Calculated properties

TiFeCoSi (P4222) by PBEsol → unit cell dimension a 5.684 Å, lattice constant c 5.639 Å, D_calc 6.954 g/cm³, mean nearest-neighbor separation 2.421 Å
Hg3Zn2S5 (I-4m2), +1% uniaxial strain along [001] by HSE06 → unit cell dimension a 4.006 Å, lattice constant c 29.26 Å, D_calc 6.317 g/cm³, mean nearest-neighbor separation 2.447 Å, smallest first-neighbour distance of sulfur 2.375 Å, longest S bond length in the first coordination shell 2.556 Å
Ba2Mg2Sb3 (C2/m), +0.5% strain applied along the [001] axis by HSE06 → unit cell dimension a 18.23 Å, lattice constant b 4.823 Å, lattice constant c 13.57 Å, D_calc 4.752 g/cm³, mean nearest-neighbor separation 3.054 Å, smallest first-neighbour distance of magnesium 2.828 Å
monoclinic sodium azide by PBEsol (remark: doubtful) → unit cell dimension a 6.239 Å, lattice constant c 5.346 Å [measured: a = 6.211, b = 3.658, c = 5.323 Å (on the paper's own axes)]
Tb2O3 (P-3m1), -1% biaxial strain in the (0001) plane by PBEsol → unit cell dimension a 3.632 Å, smallest first-neighbour distance of terbium 2.192 Å
CrRu3Al2 (Cmmm) by PBEsol → unit cell dimension a 4.200 Å, lattice constant b 12.56 Å, lattice constant c 2.942 Å, D_calc 8.758 g/cm³, mean nearest-neighbor separation 2.537 Å
HfTi3C2N2 (Pmmm) by r²SCAN → unit cell dimension a 3.099 Å, lattice constant b 4.342 Å, lattice constant c 6.213 Å, D_calc 7.431 g/cm³, mean nearest-neighbor separation 2.154 Å, smallest first-neighbour distance of carbon 2.155 Å
BaPdRhGe2 (F222), at 0.5 GPa by r²SCAN → unit cell dimension a 6.287 Å, lattice constant b 11.86 Å, lattice constant c 17.56 Å, D_calc 7.487 g/cm³, mean nearest-neighbor separation 2.640 Å, smallest first-neighbour distance of palladium 2.476 Å
MoAs2 (Cmc21), +1% biaxial strain in the (001) plane by r²SCAN → unit cell dimension a 3.309 Å, lattice constant b 11.89 Å, lattice constant c 5.283 Å, D_calc 7.857 g/cm³, mean nearest-neighbor separation 2.472 Å, smallest first-neighbour distance of arsenic 2.408 Å
In3Al2P3Sb2 (Imm2) by r²SCAN → unit cell dimension a 4.243 Å, lattice constant b 4.244 Å, lattice constant c 29.90 Å, D_calc 4.533 g/cm³, mean nearest-neighbor separation 2.552 Å, smallest first-neighbour distance of aluminum 2.436 Å
KTlI2 (R-3m), at 2 GPa by HSE06 → unit cell dimension a 4.834 Å, lattice constant c 23.92 Å, D_calc 5.117 g/cm³, mean nearest-neighbor separation 3.424 Å, smallest first-neighbour distance of potassium 3.418 Å, longest K bond length in the first coordination shell 3.418 Å
Rb2PdO2 (Immm) by PBEsol → unit cell dimension a 3.185 Å, lattice constant b 6.136 Å, lattice constant c 8.965 Å, D_calc 5.863 g/cm³, mean nearest-neighbor separation 2.380 Å
Fe2P2N3Br3 (P1) by rVV10 → unit cell dimension a 5.457 Å, lattice constant b 5.457 Å, lattice constant c 8.306 Å, D_calc 3.695 g/cm³, mean nearest-neighbor separation 1.952 Å
MgY2HfO6 (R3) by PBEsol → unit cell dimension a 5.521 Å, lattice constant c 14.21 Å, D_calc 6.331 g/cm³, mean nearest-neighbor separation 2.086 Å
ZrCu2Ga (P63/mmc) by r²SCAN → unit cell dimension a 4.170 Å, lattice constant c 8.041 Å, D_calc 7.902 g/cm³, mean nearest-neighbor separation 2.568 Å
In5GaAlP7 (R3m), -1.2% (0001) biaxial strain by r²SCAN → unit cell dimension a 4.036 Å, lattice constant c 70.66 Å, D_calc 4.435 g/cm³, mean nearest-neighbor separation 2.456 Å, smallest first-neighbour distance of aluminum 2.354 Å, longest Al bond length in the first coordination shell 2.435 Å